Computed values

compound  space group  method  average volume per atom [Å^3/atom]  measured
Au1 Cs2 Cu1 O2  C2/m  r2SCAN  28.2  -
Pd2InSb  Pmma  PET-OMat-S (machine-learned potential)  19.5  -
Mg2 Pt1 Si1  P6₃/mmc  PET-OMat-S (machine-learned potential)  17.2  volume = 16.73 Å³/atom (diffraction)
HfZrTiSe6  P312  PBE+D3(BJ)  23.0  -
cubic barium metastannate  -  PBE+D3(BJ)  14.7  volume = 13.87 Å³/atom (diffraction)
ordered Ba₀.₅Sr₀.₅Zr₀.₅Ti₀.₅O₃  Pmmm  MACE-MPA-0 (machine-learned potential)  13.9  -
Hf3Ti3NiAl2  Amm2  PBEsol  17.5  -
ordered TaSe₁.₅S₀.₅  P3m1  PBE+D3(BJ)  20.4  -
ordered K₀.₅Na₀.₅Pt₂Se₁.₅S₁.₅  Cm  MACE-MPA-0 (machine-learned potential)  24.0  -
Cu3Al  Pmmn  PBEsol  12.0  -
ordered Hf₀.₅Ti₀.₅NBr  P2₁/m  PBE+D3(BJ)  19.7  -
Zn2Cd3SSe2Te2  Cm  PBE  28.6  -